Formula; Symmetry; experiment; Functional; Remark; Result
uranium tetraboride (UB4); No. 127; a = 7.08, c = 3.978 Å (ThB4 type, X-ray diffraction); revPBE; -; "cell parameter a 7.066 Å; unit-cell parameter c 3.976 Å"
YIG (Y3Fe5O12); No. 230; longitudinal speed of sound 7.29 km/s (garnet), transverse speed of sound 3.886 km/s (garnet, cubic, 293 K, Hill average of single-crystal constants, ultrasonic pulse), Debye temperature 562.4 K (garnet); PBE+D3; -; "longitudinal sound speed cl 6.80 km/s; shear-wave speed 3.58 km/s; characteristic Debye temperature Θ 525 K"
spinel ZFO; -; highest zone-centre phonon 647 cm⁻¹ (spinel, 300 K, Raman spectroscopy); DFT-r2SCAN; without LO-TO splitting; ω_max(Γ) 651 cm-1
manganese phosphorus trisulfide (MnPS3); No. 12; -; B3LYP; "it relaxed far from the starting structure; in its own antiferromagnetic order"; total magnetic moment per atom 0.00 Bohr magnetons per atom